Crystal & Space group & Case & Functional & Remark & Result & experiment \\
\hline
Co2AlGe2 & P-3m1 & - & vdW-DF2 & - & lowest optical-branch frequency at the BZ center (negative for an imaginary mode) 114.7 cm-1 & - \\
RbGaTe$_2$ & I4/mcm, no. 140 & - & rVV10 & - & average electron effective mass 0.27 m₀ & - \\
WSn$_2$SSe$_5$ & P3m1, no. 156 & - & rVV10 & without LO-TO splitting & maximum zone-center phonon frequency (no LO-TO splitting) 306 cm-1 & - \\
Rb2AuI & Fm-3m & - & GGA-PBEsol & - & formation energy per atom -0.8 eV atom⁻¹ & - \\
B8 AlAs & - & - & r²SCAN & - & basal-plane resistivity due to electron-phonon scattering at 300 K 45.89 μΩ-cm; ρ$_{ph}$(300 K) along c 29.18 μΩ-cm; electron-phonon coupling constant λ 0.387; electron mean free path λ (300 K) 9.836 nm & - \\
Sn$_3$C$_6$Si & R3m, no. 160 & - & PET-OMat-S (machine-learned potential) & - & C$_{11}$ -113.3 GPa; C$_{12}$ 426.7 GPa; C$_{13}$ 63.68 GPa; C$_{33}$ 334.8 GPa; C$_{44}$ 25.30 GPa & - \\
YCrF$_6$ & R$\bar{3}$, no. 148 & - & PET-OMat-S (machine-learned potential) & - & compression modulus 74 GPa & - \\
NiNbAl$_2$ & P4/mmm, no. 123 & - & r2SCAN+rVV10 & - & electronic DOS in a window of about ±0.2 eV centered on the Fermi energy 0.532 states/eV per atom; avg. Fermi velocity v$_F$ 4.235 10⁵ m/s; Drude plasma energy ħω_p averaged over directions 4.541 eV; ω$_p$ (basal plane) 4.565 eV; c-axis Drude plasma frequency 4.492 eV; mean ρ$_0$ × λ over crystal directions 11.43 10⁻¹⁶ Ω m² & - \\
Mg$_3$HgO$_4$ & P$\bar{4}$3m, no. 215 & - & GGA-PBEsol & doubtful & one-third of the trace of the high-frequency dielectric tensor 4.407; polarization-averaged long-wavelength refractive index 2.099 & - \\
zinc-blende ZnS & F-43m & -2% uniaxial strain along [001] & r2SCAN+D4 & - & average volume per atom 19 Å^3/atom & unstrained ZnS (F-43m): volume 19.84 Å³/atom (diffraction) \\
Cd$_3$ZnO$_4$ & P$\bar{4}$3m, no. 215 & - & HSE & - & cell length a 4.943 Å; D$_{calc}$ 6.415 g/cm3; mean nearest-neighbour (NN) spacing 2.070 Å; shortest O–neighbor distance in the first coordination shell 1.997 Å; longest O bond length in the first coordination shell 2.193 Å & - \\
Rh2CuAl & P4/mmm & - & SevenNet-l3i5 (machine-learned potential) & - & C$_{44}$ 113.4 GPa; ν$_{VRH}$ 0.316; longitudinal wave velocity of the polycrystalline aggregate 5.526 km s⁻¹; transverse sound velocity v$_t$ of the polycrystalline aggregate 2.865 km s⁻¹; θ$_D$^el 402.4 K & - \\